| compound | symmetry | system | method | remark | result | experiment |
|---|---|---|---|---|---|---|
| defect chalcopyrite ZnGa2Te4 | I-4, tetragonal | - | r²SCAN+rVV10 | - | B0 37 GPa | ZnGa2Te4 (alloy, I-42m): bulk modulus = 39.8 GPa (295 K, diamond-anvil X-ray diffraction to 12.1 GPa) |
| diopside (CaMgSi2O6) | C2/c, monoclinic | ion: Mn2+, site: Ca | a hybrid's calculation of manganese's light (HSE06 ΔSCF on r²SCAN+U's structure, scaled to measurement) | - | Mn²⁺ photoluminescence (PL) energy 2.17 eV | - |
| Li4Ho3Sn4 | Immm | - | r2SCAN | - | enthalpy of formation -0.67 eV/atom | - |
| KZn(HPO4)(H2PO4)·H2O | P-1 | - | HSE06 | - | calculated VBM–CBM gap 6.58 eV | - |
| Cd2ZnSe3 | Cc, monoclinic | carriers: holes | HSE06 with spin-orbit coupling where it matters, at 300 K | - | valence-band DOS effective mass md* from HSE06 0.92 m_0 | - |
| ZnRuO4 | Cmmm, orthorhombic | (311)-oriented surface | r2SCAN | - | surface formation energy 0.68 J/m² | - |
| Sc4PtTe | Pnma, orthorhombic | neutral Pt vacancy | r2SCAN | - | change in total supercell magnetisation on introducing a vacancy 0.00 μB | - |
| Ge3As2P | C2/m, monoclinic | - | DD-r²SCANH with spin-orbit coupling | - | calculated VBM–CBM gap 1.55 eV | - |
| TiCoSi | Pnma, orthorhombic | (101)-oriented surface | r2SCAN | on (101), O next to Co and Ti, H to Co | adsorption energy ΔE_ads of H2O dissociated into neighboring fragments, calculated with r2SCAN -3.04 eV | - |
| NaCl-type ScSb | - | (100)-oriented surface | RPBE | - | DFT (RPBE) adsorption energy for N* 0.69 eV | - |
| pyrochlore Lu2Ti2O7 | - | - | HSEsol | - | calculated VBM–CBM gap 4.39 eV | - |
| ScWN3 | Cc, monoclinic | no spin | r2SCAN | - | enthalpy of formation -1.11 eV/atom | - |